Calculated properties

| Compound | Symmetry | Case | Theory | Remark | Result | experiment |
|---|---|---|---|---|---|---|
| hexagonal Bi1 In1 Pd4 | P-6m2, No. 187 | - | PET-OMat-S (machine-learned potential) | - | incompressibility 117 GPa | - |
| orthorhombic ordered W0.5Mo0.5O3 | Amm2, No. 38 | +2% biaxial strain in the (001) plane | r2SCAN | - | lowest zone-center optical phonon frequency (negative if imaginary) -177.4 cm⁻¹ | - |
| monoclinic Co1 Ni1 Ru2 Si8 | C2/m, No. 12 | +2% biaxial strain in the (001) plane | LDA | - | density of states N(E) averaged over approximately EF ± 0.4 eV 0.249 states/eV per atom | - |
| Zr3CN2 | C2/m | - | PBEsol | - | heat of formation -1.66 eV atom⁻¹ | - |
| trigonal Pt1 Te2 | P-3m1, No. 164 | - | r2SCAN | without LO-TO splitting | highest Γ-point phonon frequency 168 cm⁻¹ | - |
| spinel Co2TiO4 | Fd-3m | - | WC | doubtful: the average over energy may be far from the value at the Fermi level itself, and can even change the other way | spin polarization around the Fermi energy -94.16 % | - |
| tetragonal C1 N2 Nb2 Zr1 | I4/mmm, No. 139 | - | PBEsol | - | mean atomic volume 11.2 A^3/atom | - |
| trigonal Bi4 Ge1 Te7 | P-3m1, No. 164 | - | PBEsol | - | theoretical lowest direct bandgap 0.346 eV | band gap = 0.21 eV (powder, temperature dependence of resistivity in the intrinsic region) |
| NbSe2 | P63/mmc | - | LDA | - | density of states N(E) averaged over approximately EF ± 0.2 eV 0.835 states/eV per atom | - |
| tetragonal Al1 Ni12 Pt3 | P4/mmm, No. 123 | - | PBE | - | heat of formation -0.15 eV atom⁻¹ | - |
| orthorhombic Br1 Hg1 P1 Sr1 | Pmm2, No. 25 | - | HSEsol | - | theoretical band gap 1.35 eV | - |
| Zn3In2S6 | P3m1 | +1.2% biaxial strain in the (0001) plane | r²SCAN+D4 | - | mean atomic volume 21.6 A^3/atom | unstrained Zn3In2S6 (P3m1): volume = 22.29 Å³/atom (diffraction) |
| trigonal Cd3 Se1 Te2 | P-3m1, No. 164 | at 1.5 GPa | PW91 | doubtful | density of states N(E) averaged over approximately EF ± 0.2 eV 0.333 states/eV per atom | - |
| tetragonal Al2 Bi1 Lu1 O6 | P4/mmm, No. 123 | - | SevenNet-0 (machine-learned potential) | - | incompressibility 211 GPa | - |
| GaAl3N4 | P-43m | +1.6% biaxial strain in the (001) plane, other dimensions held | PBEsol | - | directionally averaged hole effective mass (harmonic mean) 0.601 mₑ; elastic strain energy 7.080 meV atom⁻¹; ⟨σ∥⟩ (tension positive) 6.590 GPa | - |
| monoclinic ordered Hf0.5Zr0.5Se2 | Pc, No. 7 | - | PBE | - | a-axis length 6.418 Å; b 6.722 Å; c-axis length 6.483 Å; ρ 6.954 g/cm^3; average nearest-neighbor distance 2.657 Å; lattice angle β of the conventional cell 90.46 ° | - |
| Ba2TiPbO6 | Amm2 | -3% uniaxial strain along [100] | r²SCAN+rVV10 | - | electron band mass 0.76 mₑ | - |
| cubic Mn1 Te1 | Fm-3m, No. 225 | - | SevenNet-l3i5 (machine-learned potential) | not the ground state | mean atomic volume 23.8 A^3/atom | Mn1 Te1 (P63/mmc): volume = 26.62 Å³/atom (diffraction) |
| tetragonal Al2 Rh1 Ru1 | P4/mmm, No. 123 | - | PET-OMat-S (machine-learned potential) | - | elastic constant C44 114.7 GPa; Poisson's ratio (Voigt–Reuss–Hill average) 0.261; polycrystalline P-wave velocity 6.567 km/s; transverse sound velocity vt of the polycrystalline aggregate 3.735 km/s; θD from the mean sound velocity 519.2 K | - |
| CdZnTe2 | P-4m2 | - | r2SCAN | - | electron band mass 0.10 mₑ | - |
| trigonal S1 Se1 Te1 Zn3 | P3m1, No. 156 | - | Stillinger-Weber (force field) | without LO-TO splitting | highest Γ-point phonon frequency 422 cm⁻¹ | - |
| orthorhombic As2 Cu3 I2 Ta1 | Cmm2, No. 35 | +0.75% biaxial strain in the (010) plane | PW91 | - | mean atomic volume 25.9 A^3/atom | - |
| 10H-SiC | P3m1, No. 156 | at 10 GPa | GFN1-xTB (tight binding) | - | directionally averaged hole effective mass (harmonic mean) 1.061 mₑ | SiC (4H, P63mc) at ambient pressure: hole mass = 1 m_e (density-of-states) |
| trigonal ordered Mg0.5Zn0.5Se | P3m1, No. 156 | +1% uniaxial strain along [1-100] | PBE | without LO-TO splitting | highest Γ-point phonon frequency 281 cm⁻¹ | - |